{"compound": "ruthenium cobalt silicide RuCoSi2", "space_group": "P4/mmm", "system": "lattice fixed to that of RuCoAl2", "method": "PBE", "density of states within about 0.2 eV of the Fermi level [states/eV per atom]": 0.648, "mean Fermi velocity [10⁵ m/s]": 3.002, "shear modulus (Hill average) [GPa]": 48.42, "Young's modulus (Hill average) [GPa]": 132.0, "elastic constant C11 [GPa]": 271.9, "elastic constant C12 [GPa]": 111.5}
{"compound": "B1 AgBr", "system": "pressure: 2 GPa", "method": "GW (G₀W₀@PBE)", "theoretical smallest direct gap [eV]": 4.022, "experiment": "AgBr (phase not stated) at ambient pressure: smallest direct gap 4.44 eV (4.2 K, exciton peak plus binding energy, optical absorption)"}
{"compound": "rock-salt ZrC", "space_group": "Fm-3m", "system": "pressure: 4 GPa", "method": "MACE-MPA-0 (machine-learned potential)", "remark": "without LO-TO splitting", "top optical phonon [cm⁻¹]": 372, "experiment": "ZrC (Fm-3m) at ambient pressure: zone-centre TO phonon 13 THz (zone-centre optical mode, TO and LO not distinguished)"}
{"compound": "1T-SnSe2", "method": "LDA", "volume [Å³ per atom]": 25, "experiment": "volume 25.64 Å³/atom (diffraction)"}
{"compound": "indium aluminum arsenide InAl2As3", "space_group": "I-4m2", "system": "lattice fixed to that of GaAl2As3", "method": "HSE06", "theoretical smallest direct gap [eV]": 2.233}
{"compound": "rock-salt SiC", "space_group": "Fm-3m", "method": "PET-MAD-S 1.6 (machine-learned potential)", "energy relative to the wurtzite structure [meV/atom]": 786.0}
{"compound": "NiRu2Al", "space_group": "F-43m", "method": "LDA", "energy of formation [eV per atom]": -0.1}
{"compound": "rock-salt TiN", "space_group": "Fm-3m", "method": "MACE-MPA-0 (machine-learned potential)", "energy of formation [eV per atom]": -1.8, "experiment": "formation enthalpy -338.1 kJ/mol, or -1.752 eV/atom (298 K)"}
{"compound": "titanium cadmium carbide Ti3CdC", "space_group": "Pm-3m", "method": "PET-OMat-S (machine-learned potential)", "energy of formation [eV per atom]": -0.5}
{"compound": "cubic AlP", "method": "LDA", "remark": "without LO-TO splitting", "top optical phonon [cm⁻¹]": 439, "experiment": "zone-centre TO phonon 54.6 meV (300 K)"}
{"compound": "4H-Ge", "space_group": "P63/mmc", "system": "P63/mmc starting geometry", "method": "r2SCAN", "remark": "doubtful: it includes the strain energy of another functional's geometry", "energy relative to the lonsdaleite structure [meV/atom]": -8.56}
{"compound": "fluorite CdF2", "system": "biaxial ε∥ = +1.6%, (001) plane", "method": "HSE06@PBE", "theoretical band gap [eV]": 5.0, "experiment": "unstrained CdF2 (Fm-3m): band gap 8.0 eV (approximate value)"}
{"compound": "cristobalite-type BPO4", "space_group": "I-4", "system": "pressure: 16 GPa", "method": "PBEsol on HSE06 bands + SOC", "remark": "doubtful", "electron mobility at 300 K (along c) [cm²/(V s)]": 160.4}
{"compound": "Al3P2As", "space_group": "P3m1", "method": "r2SCAN", "mean electron mass [electron masses]": 0.32}
{"compound": "HfTiC2", "space_group": "P4/mmm", "method": "PBEsol", "density [g/cm³]": 9.315, "mean distance to the nearest neighbour [Å]": 2.230, "mean distance from Ti to its 6 nearest neighbours [Å]": 2.235, "mean distance from Hf to its 6 nearest neighbours [Å]": 2.235}
{"compound": "fluorite-type PtSn2", "space_group": "Fm-3m", "method": "PBEsol", "volume [Å³ per atom]": 22, "experiment": "volume 22.25 Å³/atom (diffraction)"}
{"compound": "NaSbF6", "space_group": "Fm-3m", "system": "pressure: 2.5 GPa", "method": "PBEsol", "lowest optical phonon at the zone centre (negative if imaginary) [cm⁻¹]": -65.94}
{"compound": "cadmium lead fluoride CdPbF4", "space_group": "P4/mmm", "method": "PBEsol", "transverse speed of sound in a polycrystal [km/s]": 1.841, "elastic Debye temperature [K]": 251.2}
{"compound": "BaCu2Se2", "space_group": "I4/mmm", "method": "r2SCAN", "volume [Å³ per atom]": 22, "experiment": "volume 21.52 Å³/atom (diffraction)"}
{"compound": "NaLi2Bi intermetallic", "space_group": "Fm-3m", "method": "PBEsol", "energy of formation [eV per atom]": -0.5}
{"compound": "scandium indium nitride ScInN2", "space_group": "P-4m2", "method": "LDA", "elastic Debye temperature [K]": 399.6}
{"compound": "cubic AlAs", "system": "biaxial ε∥ = +1.6%, (111) plane", "method": "PET-MAD-S 1.6 (machine-learned potential)", "mean lattice thermal conductivity at 300 K [W/(m K)]": 85.35, "lattice thermal conductivity across the c axis at 300 K [W/(m K)]": 84.83, "lattice thermal conductivity along the c axis at 300 K [W/(m K)]": 86.40, "mean lattice thermal conductivity at 300 K with a single isotope of each element [W/(m K)]": 85.35, "experiment": "unstrained AlAs (F-43m): thermal conductivity 84 W/(m K) (bulk, approximate value); unstrained AlAs (zincblende, F-43m): thermal conductivity 0.8 W/(cm K)"}
{"compound": "CdCO3", "space_group": "R-3c", "system": "lattice fixed to that of ZnCO3", "method": "PBEsol", "mean distance to the nearest neighbour [Å]": 1.437, "mean distance from the Cd site to its 6 nearest neighbours [Å]": 2.118}
{"compound": "Ga2PSb", "space_group": "P3m1", "method": "PET-OMAD-S (machine-learned potential)", "shear modulus (Hill average) [GPa]": 31.08, "Young's modulus (Hill average) [GPa]": 79.66, "elastic constant C11 [GPa]": 103.6, "elastic constant C12 [GPa]": 44.14, "elastic constant C13 [GPa]": 29.40, "elastic constant C33 [GPa]": 134.7}